Calculated properties

LiAlVP3 (lithium aluminum vanadium phosphide) (Ama2, No. 40) by PET-MAD-S 1.6 (machine-learned potential) (remark: doubtful: it relaxed to a cell whose proportions differ from the given one's by over 8%) -> atomic volume 18.7 A^3/atom
AsGa3P2 (Imm2, No. 44) by GFN1-xTB (tight binding) -> B0 65 GPa
Rh-Ag-Cd compound RhAgCd2 (Fm-3m, No. 225) by LDA -> atomic volume 16.3 A^3/atom
AsIrPPb (P3m1, No. 156) by r²SCAN -> electronic density of states near the Fermi level (within about 0.2 eV) 0.385 states/eV per atom, mean magnitude of the group velocity on the Fermi surface 6.907 10⁵ m/s
ordered TaW1.5Mo0.5N3 (P3m1, No. 156) by PET-OMat-S (machine-learned potential) -> softest optical mode frequency at q = 0 (negative if unstable) 29.90 cm⁻¹
Pt-Ni-Al compound PtNiAl2 (Pmn2_1, No. 31), +1.5% equibiaxial strain in (100), other strain components zero by GGA-PBE -> mean nearest-neighbour (NN) spacing 2.527 Å, shortest Pt nearest-neighbour distance 2.555 Å, maximum first-shell Pt–neighbour separation r_max 2.839 Å
Ti-Ta-Nb-Al compound TiTa2NbAl12 (Pmmm, No. 47) by LDA -> electronic density of states near the Fermi level (within about 0.4 eV) 0.248 states/eV per atom
marcasite-type As2Os, +1% isotropic strain within the (010) plane by GGA-PBEsol -> atomic volume 17.1 A^3/atom [experiment: unstrained As2Os (Pnnm): volume 16.82 Å³/atom (diffraction)]
Al3B3N4P2 (P3m1, No. 156) by rev-vdW-DF2 -> ΔEf -0.21 eV per atom
BiCl6Sb, 2D sheet by r²SCAN -> conduction band minimum below the vacuum level 4.14 eV
PbMg4S5 (I4/mmm) by GGA-PBEsol -> ΔEf -1.20 eV per atom
SbAlPAs (P3m1) by RPBE (remark: doubtful: it relaxed to a cell whose proportions differ from the given one's by over 8%) -> softest optical mode frequency at q = 0 (negative if unstable) 46.13 cm⁻¹
PbCd5S2Se4 (Cm) by LDA (remark: doubtful: it includes the strain energy of another functional's geometry) -> ΔEf -0.51 eV per atom
ClO2W (P4/mmm, No. 123), +0.8% isotropic strain within the (001) plane by LDA -> mass density 6.154 g/cm3, mean nearest-neighbour (NN) spacing 2.010 Å
ordered Ge0.5Si0.5O2 (C222_1, No. 20) by GGA-PBE -> orientationally averaged effective hole mass (harmonic average) 2.647 mₑ
CNTi2 (P4/mmm, No. 123) by LDA -> theoretical electronic band gap 0.00 eV